Formula & Symmetry & Method & Result & experiment \\
\hline
Sr$_{3}$AgSn$_{3}$ & C2/m, no. 12 & DFT (r2SCAN) & theoretical bandgap 0.00 eV & - \\
Rb$_{3}$Br$_{2}$Cl & P4/mmm, no. 123 & hybrid DFT (HSE06) & theoretical bandgap 5.51 eV & - \\
CdSb2O6 & P-31m & hybrid DFT (HSE06) & theoretical bandgap 3.63 eV & band gap = 3.48 eV (powder, diffuse reflectance) \\
SmNiIr & Imma, no. 74 & DFT (r2SCAN) & enthalpy of formation -0.63 eV per atom & - \\
Ti$_{3}$Cd$_{3}$O(100) surface & Fd-3m, no. 227 & DFT (r2SCAN) & surface energy per unit area 1.01 J/m2 & - \\
LiCu$_{2}$O$_{2}$ & Pnma, no. 62 & DFT (r2SCAN) & net magnetic moment μ 0.00 μ_B/atom & - \\
Mo$_{4}$N$_{3}$ & Imm2, no. 44 & DFT (r2SCAN) & bulk modulus B 356 GPa & - \\
ordered Mg$_{0.5}$Hg$_{0.5}$ & Pm-3m, no. 221 & r2SCAN+rVV10 & theoretical bandgap 0.00 eV & band gap = 0 eV (B2, CsCl type, a metal, no gap) \\